Simulation summary

MnFeSe2 [P-3m1] | PET-OMat-S (machine-learned potential) | average volume per atom: 16.2 Å3/atom
RePdAgIn [F-43m, no. 216], external pressure of 4 GPa | DFT-PBE | magnetic moment: 0.59 Bohr magnetons per atom
beta-InSe [P63/mmc], at 1.5 GPa | PBE+D3(BJ) | calculated bandgap: 0.49 eV [experiment: InSe (P63/mmc): band gap = 1.34 eV (as the energy of the lowest free exciton, at 17 K, by optical absorption, on a single crystal)]
WVS4 [P-6m2] | LDA (VWN) | magnetic moment: 0.00 Bohr magnetons per atom
RhIrO4 [Cmmm, no. 65], external pressure of 12 GPa | DFT-PBEsol | lattice parameter a: 6.200 Å | b-axis length: 6.240 Å | length of lattice vector c: 3.096 Å | calculated density: 9.957 g cm⁻³ | average distance from each atom to its closest neighbor: 1.916 Å | d_min(Ir–first shell): 1.900 Å
orthorhombic magnesium metasilicate perovskite | rigid-ion Morse (force field) | relative energy vs. the C2/m polymorph: -96.79 meV per atom
TiWAl6 [C2/m, no. 12], +3% [010] uniaxial strain | LAK | density of states N(E) averaged over approximately E_F ± 0.2 eV: 0.210 states/eV per atom
GdAuSn [F-43m, no. 216] | DFT-PBEsol | magnetic moment: 2.33 Bohr magnetons per atom
PbZnO2 [Pmma, no. 51], keeping the SnZnO2 lattice | rVV10 (remark: doubtful) | directionally averaged hole effective mass (harmonic mean): 1.112 m₀
hexagonal CsMgCl3 [P63/mmc] | WC | calculated bandgap: 5.02 eV [experiment: band gap = 8.5 eV]
Pt2PdNiSi4 [Pm, no. 6], +2.4% isotropic strain within the (100) plane | DFT-PBE | maximum first-shell bond length around silicon: 2.920 Å | strain perpendicular to the (100) plane: -1.816 %
TaNbC [Cm] | DFT-PBE | average volume per atom: 14.1 Å3/atom
LiCl (lithium chloride) [P63/mmc, no. 194] | DFT-PBE (remark: without LO-TO splitting) | highest phonon wavenumber at q = 0 (without LO–TO splitting): 435 cm^-1 [experiment: LiCl (Fm-3m): highest zone-centre phonon = 201 cm⁻¹ (film, far-infrared transmission)]
NbN [Fm-3m] | PET-OMat-S (machine-learned potential) | B_0: 268 GPa [experiment: bulk modulus = 348 GPa]
ordered Ga0.4Al0.6P [I-4m2, no. 119], external pressure of 6 GPa | DFT-HSE06 | calculated smallest direct gap: 2.234 eV
ordered W0.5Mo0.5O3 [Pmn21, no. 31], +2% isotropic strain within the (010) plane | HSE06@PBE | calculated smallest direct gap: 4.191 eV
BeNi [Pm-3m], -1.6% biaxial strain in the (001) plane | PET-MAD-S 1.6 (machine-learned potential) | lowest optical-branch frequency at the BZ center (negative for an imaginary mode): 502.0 cm^-1
ordered In0.75Ga0.25Se0.5S0.5 [P3m1, no. 156], -3.6% equibiaxial strain in (0001), other strain components zero | PET-OMat-S+D3(BJ) (machine-learned potential) | strain energy E_s: 22.74 meV per atom | mean in-plane stress (negative in compression): -4.126 GPa
ordered HgS0.5Te0.25Se0.25 [P-4m2, no. 115], +2.4% isotropic strain within the (110) plane | Stillinger-Weber (force field) | strain energy E_s: 6.224 meV per atom | mean in-plane stress (negative in compression): 1.468 GPa
Ge4C [C2/m] | PET-OMat-S (machine-learned potential) (remark: without LO-TO splitting) | highest phonon wavenumber at q = 0 (without LO–TO splitting): 619 cm^-1
Rh5B4 [P63/mmc, no. 194], +1% [11-20] uniaxial strain | DFT-PBEsol | calculated bandgap: 0.00 eV
Zr4Nb2C3N3 [P-3m1, no. 164], +1.2% [11-20] uniaxial strain | DFT-PBEsol | strain averaged over the two transverse directions: -0.289 %
Hg2SSe [P63mc] | Stillinger-Weber (force field) | VRH shear modulus G: 21.31 GPa | polycrystalline Young's modulus (Hill): 57.10 GPa | C11: 89.69 GPa | C12: 46.79 GPa | C13: 42.07 GPa | C33: 93.52 GPa
ordered W0.5Mo0.5SeTe [P3m1, no. 156], -0.5% isotropic strain within the (0001) plane | PBE+rVV10L | directionally averaged hole effective mass (harmonic mean): 1.071 m₀